Crystal  Space group  System  Method  Remark  Result  experiment
CoPdNi2  R3m  -  MACE-MPA-0 (machine-learned potential)  -  lowest zone-center optical phonon frequency (negative if imaginary) 89.04 1/cm  -
elpasolite Cs2LiYCl6  Fm-3m  external pressure of 1.5 GPa  HSE06+D3(BJ)  -  calculated band gap 6.3 eV  Cs2LiYCl6 (Fm-3m) at ambient pressure: band gap = 7.5 eV (estimate from optical spectroscopy)
InGaAlAs3  P3m1  -  LDA  doubtful: the gap is so narrow that the bands may be crossed or inverted  calculated Eg^dir 0.021 eV  -
ordered Mg0.25Zn0.75Se0.5Te0.5  Pm  -  MACE-MPA-0 (machine-learned potential)  without LO-TO splitting  highest-frequency Γ mode without LO–TO splitting 272 1/cm  -